| crystal | symmetry | system | expt. | method | remark | result |
|---|---|---|---|---|---|---|
| geikielite (magnesium metatitanate) | R-3, no. 148 | - | volume 10.26 Å³/atom (diffraction) | MACE-MPA-0 (machine-learned potential) | - | volume per atom 10.6 Å3/atom |
| Hf3ZnN | Cmcm, no. 63 | O dopant on a N site (ON), 1 in 6 | - | SevenNet-l3i5 (machine-learned potential) | - | substitution energy -0.80 eV |
| InGa2AsSb2 | P3m1, no. 156 | Sn dopant on a Sb site (SnSb) (next to 1 Ga and 3 In), 1 in 8 | - | r2SCAN | - | density of states N(E) averaged over approximately EF ± 0.4 eV 0.104 states/eV per atom |
| Hf5ZrN6 | P31m, no. 157 | neutral vacant Hf site (VHf) (site 2 of 2), 36-atom cell | - | r2SCAN | - | density of states N(E) averaged over approximately EF ± 0.4 eV 0.241 states/eV per atom |
| ZrTiN2O | Cc, no. 9 | - | - | PBE | without LO-TO splitting | highest optical phonon frequency at Γ 796 cm^-1 |
| wurtzite MgTe | P63mc | neutral O interstitial, 36-atom cell, Mg-rich | - | PBE | - | formation enthalpy -1.31 eV |
| zirconium monochloride | R-3m, no. 166 | two-dimensional (2D) nanosheet, 3 layers | - | LDA (VWN) | doubtful | density of states N(E) averaged over approximately EF ± 0.2 eV 0.248 states/eV per atom |
| SnPb3Ge4Si4 | P1, no. 1 | - | - | PBE | doubtful: it includes the strain energy of another functional's geometry | heat of formation 0.21 eV per atom |
| B3 aluminum arsenide(1 1 0) | - | 18.1 Å film | AlAs (F-43m): ionisation energy 6 eV | MS2 | - | valence band maximum below the vacuum level 5.64 eV |
| MoGe2 | Pnma | (001) surface, 12.8 Å film | - | PW91 | - | work function φ 3.71 eV |
| Ge4S7Se | R3m | neutral Ge vacancy (next to 6 S), 24-atom cell, from the pure elements | - | MACE-MPA-0 (machine-learned potential) | - | formation enthalpy 4.22 eV |
| HfMo2TiO8 | P2/m, no. 10 | - | - | PBE | - | magnetic moment per atom 0.33 Bohr magnetons per atom |
| Pt2In3Sn | R3m, no. 160 | Ag dopant on an In site (AgIn) (site 1 of 3), 16.7% Ag | - | PBE | - | density of states N(E) averaged over approximately EF ± 0.4 eV 0.378 states/eV per atom |
| BiSbBr6 | R3, no. 146 | Si dopant on a Bi site (SiBi), 1 in 4 | - | PBE+D3(BJ) | - | calculated largest eigenvalue gap in the neighborhood of the Fermi level 1.140 eV; calculated energy gap between occupied and unoccupied states 0.296 eV |
| GaAl2B3N6 | P3m1, no. 156 | - | - | LDA | - | calculated largest eigenvalue gap in the neighborhood of the Fermi level 3.562 eV; calculated energy gap between occupied and unoccupied states 3.562 eV |
| hexagonal-diamond Ge | P63/mmc | (10-10) surface, 10.4 Å film, hydrogen-capped | - | PBEsol | - | surface energy γ relative to the bulk crystal and gas-phase H2 0.332 J m-2 |
| 1T-titanium ditelluride | P-3m1, no. 164 | two-dimensional (2D) nanosheet, 2 layers | - | PBE+D3(BJ) | - | average nearest-neighbor distance 2.751 Å; out-of-plane distance between the outermost atoms 9.980 Å; mean interlayer distance 6.464 Å |
| B11 ZrAg(1 0 0) | - | 5.2 Å film | - | LDA | - | work function φ 3.86 eV |
| RbAu4In2(1 0 1) | I4/mcm, no. 140 | 9.1 Å film | - | PBEsol | - | surface formation energy 0.66 J m-2 |
| molybdenum diselenide | - | two-dimensional (2D) nanosheet | - | HSE06@PBE | - | CBM depth below vacuum 3.32 eV |
| Cs2CdPbF6 | Fm-3m, no. 225 | neutral vacant Cs site (VCs), 40-atom cell, from the pure elements | - | MACE-MPA-0 (machine-learned potential) | - | formation enthalpy 3.50 eV |
| rock-salt ScS | Fm-3m | (110) surface, 5.5 Å film | - | r2SCAN+rVV10 | - | work function φ 2.81 eV |
| Ga2NP(11-20) | P3m1, no. 156 | 3.5 Å film | - | PBEsol | - | surface formation energy 0.38 J m-2 |
| Ti8Si7Ge | P2/m, no. 10 | neutral vacant Ti site (VTi) (next to 8 Si and 4 Ti), 32-atom cell, from the pure elements | - | PBEsol | doubtful: it includes the strain energy of another functional's geometry | formation enthalpy 1.91 eV |
| K2BrCl | P4/mmm, no. 123 | neutral vacant Cl site (VCl), 32-atom cell, from the pure elements | - | PBEsol | - | formation enthalpy 4.44 eV |
| InGaAl4N6 | Cm, no. 8 | - | - | r2SCAN | - | transverse wave speed cT in a polycrystalline solid 4.882 km s⁻¹; ΘD (elastic) 719.2 K |
| SnBiSbTe4 | R3m, no. 160 | two-dimensional (2D) nanosheet, 2 layers | - | HSE06 | doubtful | CBM depth below vacuum 4.36 eV |
| SrCu2Ge2 | I4/mmm | (100) surface, 4.2 Å film | - | SevenNet-l3i5 (machine-learned potential) | - | surface formation energy 0.74 J m-2 |
| Nb2MoN3 | P-6m2 | - | - | LAK | - | density of states N(E) averaged over approximately EF ± 0.4 eV 0.301 states/eV per atom |
| GeSi13 | Cm, no. 8 | - | - | HSE06@PBE | - | calculated largest eigenvalue gap in the neighborhood of the Fermi level 1.149 eV; calculated energy gap between occupied and unoccupied states 1.149 eV |
| MoP | P63/mmc | S substituting for P, 25% S | - | SCAN | - | density of states N(E) averaged over approximately EF ± 0.4 eV 0.407 states/eV per atom |
| Ga2Al3As5(1 0 0) | Imm2, no. 44 | 8.1 Å film | - | PBE | - | valence band maximum below the vacuum level 5.20 eV |